| compound | symmetry | case | functional | remark | result | experiment |
|---|---|---|---|---|---|---|
| half-Heusler SnCoTa | F$\bar{4}$3m, no. 216 | - | r2SCAN | without LO-TO splitting | highest optical phonon frequency at Γ 261 cm^-1 | - |
| Li3BN2 | P42/mnm | - | PET-OMat-S (machine-learned potential) | - | atomic volume 9.4 Å³/atom | volume 9.45 Å³/atom (diffraction) |
| YRu2AlSi | I4mm | - | MS2 | - | ΔH$_f$ -0.61 eV atom⁻¹ | - |
| PtTe2 | P-3m1 | - | r²SCAN+D3(BJ) | - | atomic volume 24.9 Å³/atom | volume 24.43 Å³/atom (diffraction) |
| Pb$_2$RhRuBa$_2$ | P$\bar{4}$m2, no. 115 | - | HSE06 | - | density of states within about 0.2 eV of the Fermi energy 0.611 states/eV per atom; arithmetic mean of the Voigt and Reuss shear moduli 20.25 GPa; isotropic Young's modulus in the Voigt–Reuss–Hill (VRH) scheme 50.84 GPa; C$_{11}$ 94.50 GPa; C$_{12}$ 34.25 GPa; C$_{13}$ 17.24 GPa | - |
| GaTi$_3$C | Cmcm, no. 63 | -2.4% [001] uniaxial strain | r2SCAN | without LO-TO splitting | highest optical phonon frequency at Γ 654 cm^-1 | - |
| ordered Al$_{1.5}$Ga$_{0.5}$Se$_3$ | Cm, no. 8 | - | LDA | - | atomic volume 26.2 Å³/atom | - |
| ordered GaP$_{0.2}$As$_{0.8}$ | I$\bar{4}$, no. 82 | - | PBEsol | - | C$_{13}$ 51.33 GPa; C$_{33}$ 114.5 GPa; C$_{44}$ 57.35 GPa; VRH Poisson's ratio 0.242; estimated Vickers hardness (empirical correlation) 6.814 GPa; longitudinal sound velocity v$_l$ (polycrystalline) 5.096 km/s | - |
| Zn$_2$Pd | Fm$\bar{3}$m, no. 225 | - | HSE06 | - | lowest optical phonon frequency at Γ (imaginary shown as negative) 147.4 cm^-1 | - |
| CaPdTe | I41md | - | PBEsol | - | bulk modulus B$_0$ 67 GPa | - |
| Ti6InBi | Pm-3 | - | PBEsol | - | calculated band gap 0.00 eV | - |
| NiV | P4/mmm, no. 123 | - | MS2 | - | density of states within about 0.2 eV of the Fermi energy 0.838 states/eV per atom; mean Fermi speed 3.745 10⁵ m/s | - |